Calculated properties

At the revPBE level, CoBr$_2$ (space group P$\bar{3}$m1, trigonal) (remark: it relaxed far from the starting structure) shows a V/N of 36 Å³/atom. At the MS2 level, K$_2$Hg(CN)$_4$ (space group Fd$\bar{3}$m, cubic) shows a V/N of 24 Å³/atom. Experiment gives K2Hg(CN)4 (Fd-3m) a volume of 23.61 Å³/atom (diffraction). At the r2SCAN level, BeAl$_6$O$_{10}$ (space group P2$_1$/c, monoclinic) shows a V/N of 9 Å³/atom. At the LDA level, BiPS$_4$ (space group Ibca, orthorhombic) shows a V/N of 22 Å³/atom. Experimentally, BiPS4 (Ibca) has a volume of 24.13 Å³/atom (diffraction). According to optB88-vdW, RbC8 (space group Fddd) has a V/N of 13 Å³/atom. According to optB86b-vdW, Rb$_4$Ge(P$_2$Se$_6$)$_2$ (space group Pca2$_1$, orthorhombic) has a V/N of 30 Å³/atom. Experimentally, it has a volume of 30.18 Å³/atom (293 K, diffraction). At the r2SCAN+rVV10 level, NaInO$_2$ (space group R$\bar{3}$m, rhombohedral) shows a V/N of 12 Å³/atom. At the MS2 level, Co2MnSn (space group Fm-3m) shows a V/N of 13 Å³/atom. In the lab, it shows a volume of 13.57 Å³/atom (diffraction). According to r2SCAN+D3, RbH2PO4 (space group I-42d) has a V/N of 13 Å³/atom. As measured, RbH2PO4 (Fdd2) has a volume of 13.04 Å³/atom (diffraction). At the PBEsol level, alpha-Nb$_2$C (space group Pnma, orthorhombic) shows a V/N of 14 Å³/atom. At the BLYP level, Ca$_5$(BO$_3$)$_3$F (space group Cm, monoclinic) shows a V/N of 13 Å³/atom. As measured, it has a volume of 12.59 Å³/atom (diffraction). According to PET-OMATPES (a learned potential that was trained on r2SCAN), at its own relaxed structure and not DFT's, Pd2In3 (space group P-3m1) has a V/N of 20 Å³/atom.